formula & space group & system & method & volume per atom [Å³ per atom] & lab value \\
\hline
LaAuZnAs2 & No. 156 & - & HSE06 & 22.7 & - \\
MgCdSTe & No. 160 & - & r2SCAN & 29.0 & - \\
NaGaTe2 & No. 115 & - & PBEsol & 33.7 & - \\
KLu2NbO6 & No. 14 & - & MACE-MPA-0 (machine-learned potential) & 14.2 & - \\
SbGaSe2Te & R3m & at 2 GPa & r²SCAN+D3(BJ) & 24.7 & - \\
Cu2ZnSnSe2Te2 & No. 5 & uniaxially strained by +1.5% along [001] & PBEsol & 25.3 & - \\
Ba2BiBr & No. 166 & (0001) plane strained biaxially by -3% & WC & 40.4 & - \\
IrPt2PdSi4 & Pm & +2% biaxial strain in the (010) plane & PET-OMAD-S (machine-learned potential) & 14.7 & - \\
SnHg5S6 & No. 10 & - & PET-OMat-S (machine-learned potential) & 22.6 & - \\
Nb2O5 & P-1 & - & r²SCAN+D3(BJ) & 13.0 & Nb2O5 (C2/c): volume = 11.91 Å³/atom (diffraction) \\
tungsten dioxide & No. 141 & - & r²SCAN+D3(BJ) & 10.7 & WO2 (P21/c): volume = 11.09 Å³/atom (diffraction) \\
ZnHfNbC & No. 10 & - & MACE-MPA-0 (machine-learned potential) & 15.6 & - \\